Simulation summary

Crystal  Space group  System  Method  Remark  Result  measured
BiInSb₂S₆  R3m  -  r²SCAN+D3(BJ)  -  V/N 24 Å³/atom  -
WMo₂S₄Te₂  Cm  -1% uniaxial strain along [010]  optB88-vdW  -  computed minimum vertical band gap 1.285 eV  -
cadmium indium aluminum telluride CdInAlTe₄  I-4  -  DFT-PBEsol  -  computed minimum vertical band gap 1.148 eV  -
half-Heusler TiPtGe  -  -1% uniaxial strain along [111]  PBEsol on HSE06 bands + SOC  -  directionally averaged hole mobility at room temperature 104.3 cm²/Vs; hole mobility parallel to the applied stress at room temperature 169.4 cm²/Vs; mean transverse hole mobility μ_h (⊥ loading axis, T = 300 K) 71.71 cm²/Vs  -
rubidium gold iodide Rb₂AuI  P4/mmm  on the lattice of Rb2AuBr  BEEF-vdW  -  computed electronic band gap 1.7 eV  -
CoAl₂ intermetallic  P4/mmm  -  DFT (LDA)  -  computed electronic band gap 0.0 eV  -
SnGeO2  Pc  -  rVV10  -  Γ-point frequency of the computational cell's topmost phonon branch 511.4 cm^-1; excess enthalpy over a mechanical mixture of Pca21 GeO and Pca21 SnO -8.858 meV/atom  -
Zn4Se3Te  P3m1  -  DFT-r2SCAN  -  ΔH_f -0.7 eV/atom  -
gallium aluminum antimonide Ga₄AlSb₅  I-4m2  -  r²SCAN+rVV10  doubtful: it includes the strain energy of another functional's geometry  ΔH_f -0.2 eV/atom  -
tantalum titanium nitride Ta₃TiN₂  P3m1  -  DFT-HSE06  doubtful: it includes the strain energy of another functional's geometry  ΔH_f -1.1 eV/atom  -
Cd₄SnSiO₈  I-4  -  ωB97X  -  computed electronic band gap 7.4 eV  -
chalcopyrite ZnSnAs₂  I-42d  -2.4% uniaxial strain along [001]  GW (G₀W₀@HSE06)  -  computed minimum vertical band gap 0.718 eV  unstrained ZnSnAs2 (I-42d): band gap 0.7 eV (polycrystal, thermal gap from Arrhenius slope of high-temperature conductivity)
Mg₄SiGeO₈  F-43m  -  mTASK  -  effective mass of electrons 0.41 m_0  -
AuCuHgSnS₄  I-4  -  HISS+SOC  -  computed minimum vertical band gap 0.864 eV; directional harmonic mean hole mass ⟨1/m_h*⟩⁻¹ 0.320 m_0  -
HgSc₂Se₂Te₂  C2  +1.5% biaxial strain in the (001) plane  N12  -  V/N 34 Å³/atom  -
BaNiSn₂ intermetallic  R-3m  -  DFT-PBEsol  -  ΔH_f -0.5 eV/atom  -
Pb3HgSe3Te  R3m  -  HSEsol  -  computed minimum vertical band gap 0.889 eV; directional harmonic mean hole mass ⟨1/m_h*⟩⁻¹ 0.537 m_0  -
hafnium nickel silicide HfNi₂Si₂  I4/mmm  -  optB88-vdW  -  ΔH_f -0.7 eV/atom  -
ScMo₅ intermetallic  C2/m  at 12 GPa  DFT-r2SCAN  -  largest Sc–ligand distance in the first coordination shell 3.128 angstrom; relative change in volume ΔV/V_0 -5.048 %  -
ZrV2B6  P6/mmm  -  PET-OMAD-S (machine-learned potential)  without LO-TO splitting  highest optical phonon frequency at Γ 977 cm^-1  -
HfGe  Pnma  -  DFT-r2SCAN  -  crystallographic density D_x 11.48 g/cm^3; ⟨d_NN⟩ 2.683 angstrom; lattice constant a 6.957 angstrom; lattice parameter b 3.921 angstrom; unit cell dimension c 5.326 angstrom; average distance from the Hf site to its 7 nearest neighbors 2.800 angstrom  a = 7.066 Å (polycrystal, powder X-ray diffraction, on the paper's own axes)
cesium palladium hydride Cs₂PdH₆  Fm-3m  -  PET-OMAD-S (machine-learned potential)  -  bulk modulus 13 GPa  -
TiWCAs  P-6m2  -  DFT-PBEsol  -  DOS near E_F (about ±0.2 eV) 0.396 states/eV per atom; modulus of rigidity (Hill average) 118.9 GPa; Young's modulus (Voigt–Reuss–Hill average) 302.9 GPa; C11 360.5 GPa; C12 115.9 GPa; C13 175.9 GPa  -
Fr2NbSeICl4  I4mm  -  PET-MAD-S 1.6 (machine-learned potential)  -  elastic Debye temperature θ_D 129.2 K  -